[HISS] tetragonal Mg3Cd3Zn2Se8 [P-4], antimony dopant on a cadmium site (site 2 of 2), 1 in 6 (remark: doubtful): computed widest band gap in the vicinity of the Fermi level = 0.642 eV, total spin magnetic moment of the cell = 0.250 μ_B, largest local spin magnetic moment μ_spin = 0.083 μ_B
[HSE06] orthorhombic IrPTe [Pca21], selenium dopant on a phosphorus site, 1 in 8: computed widest band gap in the vicinity of the Fermi level = 1.006 eV, computed energy of the lowest unoccupied state relative to the highest occupied state = 0.000 eV
[HSE06] hexagonal zinc telluride [P63mc], nickel dopant on a zinc site, 1 in 18 (remark: doubtful: the run may have ended in a false, metastable or unconverged electronic or spin state): computed widest band gap in the vicinity of the Fermi level = 1.776 eV, computed energy of the lowest unoccupied state relative to the highest occupied state = 0.000 eV, largest local spin magnetic moment μ_spin = 1.222 μ_B [experimental value: ZnTe (P63mc): band gap = 2.3 eV (nanostructure, micro-photoluminescence of single nanowires at room temperature)]
[HSE06] pyrite-type SnO2 [Pa-3], Rh substituting for Sn, 1 in 16 (remark: doubtful): computed widest band gap in the vicinity of the Fermi level = 1.802 eV [experimental value: undoped SnO2 (P42/mnm): band gap = 3.6 eV (bulk)]
[HSE06] beta-Ga2Se3 [Cc], Ti substituting for Ga (site 2 of 2), 1 in 12 (remark: doubtful): computed widest band gap in the vicinity of the Fermi level = 1.960 eV [experimental value: undoped Ga2Se3 (β, Cc): band gap = 2.04 eV (77 K, indirect, electroabsorption)]
[HSE06] monoclinic CsRbAgSb [P21/m]: computed widest band gap in the vicinity of the Fermi level = 1.726 eV, computed energy of the lowest unoccupied state relative to the highest occupied state = 1.726 eV
[r2SCAN0] hexagonal La3CuSiS7 [P63], oxygen dopant on a sulfur site (site 2 of 3), 1 in 14: computed widest band gap in the vicinity of the Fermi level = 3.897 eV, computed energy of the lowest unoccupied state relative to the highest occupied state = 3.897 eV
[r2SCAN] rhombohedral Rb4KH5 [R-3m], neutral native potassium interstitial, 40-atom cell: computed widest band gap in the vicinity of the Fermi level = 3.314 eV, computed energy of the lowest unoccupied state relative to the highest occupied state = 0.000 eV
[evGW0@r2SCAN] monoclinic Cu2In2S3Te [C2], silver dopant on a copper site, 1 in 8: computed widest band gap in the vicinity of the Fermi level = 0.293 eV, computed energy of the lowest unoccupied state relative to the highest occupied state = 0.293 eV
[LDA] orthorhombic InAl3PAs3 [Pmm2], magnesium dopant on an aluminum site (site 3 of 3), 1 in 12: computed widest band gap in the vicinity of the Fermi level = 1.253 eV, computed energy of the lowest unoccupied state relative to the highest occupied state = 0.000 eV
[M11] monoclinic hafnium germanate [C2/c], sodium dopant on a germanium site, 1 in 4: computed widest band gap in the vicinity of the Fermi level = 3.978 eV, total spin magnetic moment of the cell = 3 μ_B, largest local spin magnetic moment μ_spin = 0.652 μ_B
[HSE06+D3(BJ)] Mo4Se5Te3 [P1], I substituting for Te (site 1 of 3), 1 in 6 (remark: doubtful: a missing or small moment may come from starting with too little spin, or none): computed widest band gap in the vicinity of the Fermi level = 0.735 eV, computed energy of the lowest unoccupied state relative to the highest occupied state = 0.000 eV
[LDA] SrCu2GeS4 [P3221], neutral S-on-Cu antisite, 24-atom cell: computed widest band gap in the vicinity of the Fermi level = 1.125 eV, computed energy of the lowest unoccupied state relative to the highest occupied state = 0.000 eV [experimental value: undoped SrCu2GeS4 (trigonal): band gap = 2.8 eV]
[HSE06] B5P2As2Sb [Imm2], Hg substituting for B (next to 2 As and 2 Sb), 1 in 25: computed widest band gap in the vicinity of the Fermi level = 0.469 eV, computed energy of the lowest unoccupied state relative to the highest occupied state = 0.000 eV
[HSE06] rhombohedral In4Ga2AlP7 [R3m], magnesium dopant on an indium site (site 3 of 4), 1 in 12: computed widest band gap in the vicinity of the Fermi level = 1.484 eV, computed energy of the lowest unoccupied state relative to the highest occupied state = 0.000 eV
[HSE06] trigonal Ba3MnSn2O9 [P-3m1], neutral manganese antisite on the tin site, 30-atom cell: computed widest band gap in the vicinity of the Fermi level = 0.738 eV, computed energy of the lowest unoccupied state relative to the highest occupied state = 0.738 eV, total spin magnetic moment of the cell = 9 μ_B, largest local spin magnetic moment μ_spin = 3.099 μ_B
[r2SCAN+D3(BJ)] triclinic BiIn3Sb2Te9 [P1], neutral tellurium-site vacancy (site 3 of 9), 30-atom cell: computed widest band gap in the vicinity of the Fermi level = 0.238 eV, computed energy of the lowest unoccupied state relative to the highest occupied state = 0.000 eV
[PBEsol] monoclinic Ca2WO5 [C2], silver dopant on a calcium site, 1 in 8 (remark: doubtful: the cell isn't fully relaxed): computed widest band gap in the vicinity of the Fermi level = 2.308 eV, computed energy of the lowest unoccupied state relative to the highest occupied state = 0.475 eV
[r2SCANh] monoclinic Rb2CaBr4 [C2/m], tellurium dopant on a bromine site (next to 2 Ca), 1 in 20: computed widest band gap in the vicinity of the Fermi level = 2.708 eV, computed energy of the lowest unoccupied state relative to the highest occupied state = 1.785 eV, total spin magnetic moment of the cell = 1 μ_B, largest local spin magnetic moment μ_spin = 0.581 μ_B
[HSE06] monoclinic Cd3Hg5Se8 [Pm]: computed widest band gap in the vicinity of the Fermi level = 0.392 eV, computed energy of the lowest unoccupied state relative to the highest occupied state = 0.392 eV
[HSE06] Cu2CdGeSe3Te [Cm], S substituting for Te, 1 in 4: computed widest band gap in the vicinity of the Fermi level = 0.791 eV, computed energy of the lowest unoccupied state relative to the highest occupied state = 0.791 eV
[HSE06] triclinic Pb7SeTe6 [P-1]: computed widest band gap in the vicinity of the Fermi level = 1.113 eV, computed energy of the lowest unoccupied state relative to the highest occupied state = 1.113 eV
[AM05] orthorhombic scandium oxyfluoride [Pnma], nitrogen dopant on an oxygen site, 1 in 16: computed widest band gap in the vicinity of the Fermi level = 3.499 eV, computed energy of the lowest unoccupied state relative to the highest occupied state = 0.457 eV
[HSE06] orthorhombic MgZnO2 [Cmmm], fluorine dopant on an oxygen site (site 3 of 4), 1 in 12: computed widest band gap in the vicinity of the Fermi level = 2.712 eV, computed energy of the lowest unoccupied state relative to the highest occupied state = 0.000 eV [experimental value: Mg0.5Zn0.5O (alloy): band gap = 4.5 eV (film, metastable solid solution)]
[AM05] 3R-silver indium oxide: computed widest band gap in the vicinity of the Fermi level = 0.332 eV, computed energy of the lowest unoccupied state relative to the highest occupied state = 0.332 eV [experimental value: band gap = 2.05 eV (3-layer polytype, powder, diffuse reflectance)]
[r2SCAN+rVV10] Na3CrH6 [R-3], Cd substituting for Cr, 1 in 7: computed widest band gap in the vicinity of the Fermi level = 2.106 eV, computed energy of the lowest unoccupied state relative to the highest occupied state = 0.000 eV
[GW (G0W0 from r2SCAN)] tetragonal Cs2PtH4 [P42/mnm], neutral native platinum interstitial, 28-atom cell: computed widest band gap in the vicinity of the Fermi level = 3.680 eV, computed energy of the lowest unoccupied state relative to the highest occupied state = 3.680 eV
[GW (G0W0 from r2SCAN)] cubic copper(I) tetracyanoborate [P-43m], tantalum dopant on a copper site, 1 in 4 (remark: doubtful): computed widest band gap in the vicinity of the Fermi level = 1.900 eV
[HLE16] tetragonal cadmium indate [I41/amd]: computed widest band gap in the vicinity of the Fermi level = 2.478 eV, computed energy of the lowest unoccupied state relative to the highest occupied state = 2.478 eV
[HSE06] trigonal CsNaPH [P3m1], germanium dopant on a phosphorus site, 16.7% Ge: computed widest band gap in the vicinity of the Fermi level = 0.429 eV, computed energy of the lowest unoccupied state relative to the highest occupied state = 0.281 eV, total spin magnetic moment of the cell = 1 μ_B, largest local spin magnetic moment μ_spin = 0.281 μ_B
[HSE06+D3(BJ)] rhombohedral LaFBrI [R3m]: computed widest band gap in the vicinity of the Fermi level = 3.968 eV, computed energy of the lowest unoccupied state relative to the highest occupied state = 3.968 eV
[RS-DDH] chalcopyrite silver aluminum telluride, ruthenium dopant on a silver site, 10% Ru: computed widest band gap in the vicinity of the Fermi level = 1.602 eV, computed energy of the lowest unoccupied state relative to the highest occupied state = 1.602 eV, total spin magnetic moment of the cell = 3 μ_B, largest local spin magnetic moment μ_spin = 2.104 μ_B [experimental value: undoped AgAlTe2 (I-42d): band gap = 2.27 eV]